formula, symmetry, functional, result, measured
AcSn₂Br₇, No. 4, r2SCAN+rVV10, cell volume per atom 31.8 A^3/atom, -
RbKCr2Se2, P4mm, DFT-r2SCAN, heat of formation -0.73 eV per atom, -
Ca₂MgIr₂, No. 15, DFT-r2SCAN, site magnetic moment (max.) 0.22 Bohr magnetons; magnetization 0.05 T; Fermi-level spin polarization magnitude 2 %; energy by which FM order is favored over the best competing order 1 meV per magnetic atom, -
Rb₂NaBiF₆, No. 225, r2SCAN+rVV10, cell volume per atom 17.7 A^3/atom, volume = 18.24 Å³/atom (diffraction)
V₆Ni₁₆Si₇ G-phase, -, DFT-r2SCAN, heat of formation -0.50 eV per atom, -
BiIrOS₂, No. 62, DFT-HSE06, computed bandgap 1.22 eV, -
NiCoF₆, No. 12, r2SCAN+U, site magnetic moment (max.) 3.07 Bohr magnetons; magnetization 0.00 T, -
Fr₂Rb₂V₃F₁₀, No. 12, r2SCAN+U, computed bandgap 2.32 eV, -